| compound | space group | system | method | remark | result | experiment |
|---|---|---|---|---|---|---|
| N6 Si1 W3 | P-6m2, #187 | - | r²SCAN | - | calculated band gap 0.00 eV | - |
| N2 O1 Ta2 | Pnma, #62 | - | r²SCAN | - | atomic volume 10.0 Å3/atom | - |
| florenskyite (TiFeP) | - | - | r²SCAN | - | E_f -0.98 eV/atom | - |
| Ni3 P2 Pd1 | P-62m, #189 | - | r²SCAN | - | atomic volume 11.7 Å3/atom | - |
| Mo2 Os5 Th3 | P-1, #2 | - | r²SCAN | - | mass density 15.95 g/cm³; energy above the lowest-energy combination of other phases 76 meV atom⁻¹; cohesive energy 7.11 eV/atom; electronic density of states at the Fermi level N(EF) 0.72 per eV per atom | - |
| Ba3 K1 La4 O24 V8 | P4/mmm, #123 | double counting: following, bands: r2scan, kelvin: 600 | r2SCAN+DMFT at 600 K, paramagnetic | - | gap in the paramagnetic DMFT spectral function 0.0 eV; largest long-lived local moment of the paramagnet along a single axis from dynamical mean-field theory 0.82 μ_B; largest equal-time local moment along one axis in DMFT 1.69 μ_B | - |
| Cu2 O6 Se1 Si1 | P-1, #2 | - | r2SCAN+rVV10 | - | E_f -1.45 eV/atom | - |
| tetragonal La4Ni3O10 | - | - | r²SCAN | - | bulk elastic modulus 183 GPa | La4Ni3O10 (monoclinic trilayer Ruddlesden-Popper, P21/c): bulk modulus = 188 GPa (powder, 300 K, high-pressure synchrotron XRD) |
| Cd3Be2O5 | P42/mnm | - | r²SCAN | - | atomic volume 11.1 Å3/atom | - |
| Mn2 Pt1 | Cmmm, #65 | - | r²SCAN | - | magnetic moment 0.00 μB/atom | - |
| Co2 Se3 Zr1 | P2_1/m, #11 | - | r2SCAN+rVV10 | - | magnetic moment 0.39 μB/atom | - |
| La2 N3 Sc1 | P1, #1 | - | r²SCAN | - | atomic volume 16.5 Å3/atom | - |
| CoO | C2/m | - | a test of r2SCAN+U's magnetic order (no splitting calculated) | not an altermagnet | average altermagnetic spin splitting (HSE06) 0.000 eV | - |
| YRu3P4 | P-6m2 | - | r2SCAN+rVV10 | - | E_f -0.53 eV/atom | - |
| Al3 F17 Sn2 | Cm, #8 | reaction: cathode_Li | the RPA on a reaction (on r2SCAN's orbitals, with some energies from r2SCAN) | from its rivals and with the correction of another form of a product | average discharge voltage to a 1.5 V cutoff vs. Li metal (RPA) 3.27 V | - |
| Ba3 N4 Zn3 | C2/m, #12 | - | r²SCAN | - | atomic volume 22.7 Å3/atom | - |
| Fe2B3 | Cmcm | temperature: 300 | r²SCAN | without scattering by electrons or spins; metallic, and in good metals electrons carry most of the heat; the lattice part leaves out scattering by electrons, so may be too high | r2SCAN-BTE phonon thermal conductivity at 300 K, maximised over all directions 18.33 W m-1 K-1; isotopically pure average lattice thermal conductivity at 300 K (r2SCAN, BTE) 13.95 W m-1 K-1; κL along a at 300 K (BTE, r2SCAN) 12.60 W m-1 K-1; lattice thermal cond. κ_latt ∥ b (T = 300 K, r2SCAN, Boltzmann eq.) 9.22 W m-1 K-1; r2SCAN BTE lattice thermal conductivity along c at 300 K 18.33 W m-1 K-1 | - |
| As2 Cu2 Mn1 O8 Zn1 | C2/m, #12 | start: HSE06 | spin-polarised G₀W₀@HSE06 | - | separation between the conduction band edge and the lowest unoccupied d level in G₀W₀ starting from HSE06 3.67 eV | - |
| H5 Pd1 Y3 | Pmmm, #47 | - | r²SCAN | - | E_f -0.76 eV/atom | - |
| IrSe2 | Pnma | no spin | r2SCAN+rVV10 | - | atomic volume 19.6 Å3/atom | IrSe2 (Pnma): volume = 19.35 Å³/atom (diffraction) |
| Cu4 O4 Sn1 | P2/c, #13 | - | r2SCAN+rVV10 | - | E_f -0.88 eV/atom | - |
| Co2ZrNbF12 | R-3 | - | r2SCAN+U+rVV10 | - | E_f -3.13 eV/atom | - |
| Mg1 N1 P1 S2 | Cmc2_1, #36 | - | r2SCAN+rVV10 | - | calculated minimum vertical gap between the valence and conduction bands 2.34 eV | - |
| Cu1 Hg1 O2 | I4_1/a, #88 | element: Cu | PBEsol+U+V (U and V by linear response) | - | energy gap at the PBEsol+U+V level 0.93 eV | - |
| Cu1 In5 Sr1 | Cmcm, #63 | - | r²SCAN | - | mass density 6.68 g/cm³; energy above the lowest-energy combination of other phases 33 meV atom⁻¹; cohesive energy 2.81 eV/atom; electronic density of states at the Fermi level N(EF) 0.31 per eV per atom | - |
| Mn4 N3 | C2/m, #12 | - | r²SCAN | - | mass density 6.04 g/cm³; energy above the lowest-energy combination of other phases 6 meV atom⁻¹; cohesive energy 4.48 eV/atom; electronic density of states at the Fermi level N(EF) 0.31 per eV per atom | - |
| Mn1 O1 | F-43m, #216 | (1 0 0) face | r2SCAN+U | - | surface energy σ 1.12 J m⁻² | - |
| HfZr4C4 | P-1 | - | r²SCAN | - | magnetic moment 0.00 μB/atom | - |
| MgBeSiC2 | P3m1 | - | r²SCAN | - | magnetic moment 0.00 μB/atom | - |
| γ-MgAgSb | - | - | r2SCAN+rVV10 | - | atomic volume 22.7 Å3/atom | MgAgSb (I-4c2): volume = 22.27 Å³/atom (diffraction) |
| Ga3 Ni5 Sc8 | Pm-3m, #221 | (2 1 1) face, spin-paired calculation | PBEsol | - | surface energy σ 1.54 J m⁻² | - |
| Ge1 La2 Mg1 O6 | Cc, #9 | - | r²SCAN | - | atomic volume 11.8 Å3/atom | - |